Simulation summary

[r²SCAN+rVV10] SrZnI4 in I222: atomic volume = 38.8 Å³/atom
[r²SCAN] half-Heusler LiCdSb: atomic volume = 22.0 Å³/atom
[r²SCAN+U] Li₂NiMnO₄ in I4̄m2, tetragonal: atomic volume = 8.5 Å³/atom
[r²SCAN] Hf₃Zr₃ReBi₂ in P6̄2m, hexagonal: atomic volume = 22.5 Å³/atom
[r²SCAN+D4] 1T-germanium ditelluride in P3̄m1, trigonal: atomic volume = 28.6 Å³/atom
[PBEsol] LiZrGa2 in Fm-3m: atomic volume = 16.9 Å³/atom
[r²SCAN+D4] germanium dichloride (GeCl₂) in P3̄m1, trigonal: atomic volume = 25.9 Å³/atom
[HSE06] Rb₂Pd₃S₄ in Fddd, orthorhombic: atomic volume = 25.5 Å³/atom
[r²SCAN] ZrCuSi₂ in P4/nmm, tetragonal: atomic volume = 15.5 Å³/atom
[r²SCAN+rVV10] inverse perovskite La₃SnN: atomic volume = 26.4 Å³/atom
[r²SCAN] cubic cesium perchlorate: atomic volume = 20.5 Å³/atom; vs experimental value: volume 21.01 Å³/atom (diffraction)
[r²SCAN] DyBi₂O₄Br in P4/mmm, tetragonal: atomic volume = 17.4 Å³/atom; vs experimental value: volume 17.17 Å³/atom (diffraction)
[PBEsol] Li3Pd2 in R-3m: atomic volume = 14.4 Å³/atom
[r²SCAN+rVV10] CaInI3 in Cmcm: atomic volume = 38.8 Å³/atom
[r²SCAN] KGa2 in Imma: atomic volume = 24.3 Å³/atom
[r²SCAN] InCl in P63mc: atomic volume = 36.3 Å³/atom; vs experimental value: InCl (P213): volume 29.56 Å³/atom (diffraction)